Calculated properties

MnHPO3 (R-3, No. 148)
functional: PBE+U
mean atomic volume: 13.3 Å3/atom
experiment: MnHPO3 (P21/c): volume = 11.80 Å³/atom (diffraction)

KSiBO4 (P6_3, No. 173)
functional: r2SCAN meta-GGA
computed E_g^dir: 6.18 eV

Ca2CuFeN2 (P4_2/mcm, No. 132)
functional: r2SCAN meta-GGA
mean atomic volume: 15.4 Å3/atom

Lu2B4O8(C2O4) (C2, No. 5)
functional: r2SCAN meta-GGA
E_f: -2.52 eV/atom